Within SevenNet-l3i5 (machine-learned potential), Hf2TaAlC4 in Pmmm is found to have a mean atomic volume of 12 Å³/atom.
BaAlF6 in Fm-3m was studied in DFT (LDA), where its mean atomic volume equals 20 Å³/atom.
tetragonal Au3AgY2Mg2 in I4mm, No. 107 was studied in PET-OMAD-S (machine-learned potential), where its mean atomic volume equals 20 Å³/atom.
Within DFT (r2SCAN), orthorhombic PbCl2 is found to have a mean atomic volume of 27 Å³/atom. Measurements on PbCl2 (Pnma) find a volume of 25.91 Å³/atom (diffraction).
cubic ZnIrTaMg in F-43m, No. 216 was studied in SevenNet-0 (machine-learned potential), where its mean atomic volume equals 16 Å³/atom.
monoclinic PoSe2 in C2/m, No. 12 was studied in DFT (LDA), where its mean atomic volume equals 28 Å³/atom.
tetragonal Zn2MgSSe2 in I-4m2, No. 119 was studied in PET-OMAD-S (machine-learned potential), where its mean atomic volume equals 22 Å³/atom.
Within DFT (r2SCAN), RuNi4Al5 in P4/mmm is found to have a mean atomic volume of 12 Å³/atom.
orthorhombic Ga3InAu2Ti2 in Fmmm, No. 69 was studied in DFT (PBEsol), where its mean atomic volume equals 16 Å³/atom.
Within DFT (r2SCAN), BaN3Cl in P21/m is found to have a mean atomic volume of 19 Å³/atom.
Within DFT (r2SCAN), LaBiAl2O6 in I4mm is found to have a mean atomic volume of 11 Å³/atom.
Within DFT (PBEsol), CoPS in Pmn21 (-1% uniaxial strain along [100]) is found to have a mean atomic volume of 13 Å³/atom.